Within MACE-MPA-0 (machine-learned potential), Hf₂NbTi₃C₆ [C2/m, no. 12] (under biaxial strain of -3.6% in the (001) plane) is found to have an E_strain of 61.97 meV per atom and a mean biaxial stress (tension positive) of -26.48 GPa.
As measured, unstrained AlAs (zinc blende, F-43m) has a highest zone-centre phonon of 363 cm⁻¹ (Raman). wurtzite AlAs [P6₃mc, no. 186] (in the GaAs lattice) was studied in RPBE (remark: without LO-TO splitting), where its maximum zone-center phonon frequency (no LO-TO splitting) equals 336 cm^-1.
Measurements on unstrained TiNBr (Pmmn) find a volume of 18.26 Å³/atom (diffraction). Within PBE+D3(BJ), alpha-TiNBr ([001] axis strained uniaxially by -4.5%) is found to have an atomic volume of 17.4 Å^3/atom.
Within EAM (force field), CoPd₂Ni [P4/mmm, no. 123] (under biaxial strain of +1.5% in the (110) plane) is found to have an E_strain of 4.725 meV per atom and a mean biaxial stress (tension positive) of 3.814 GPa.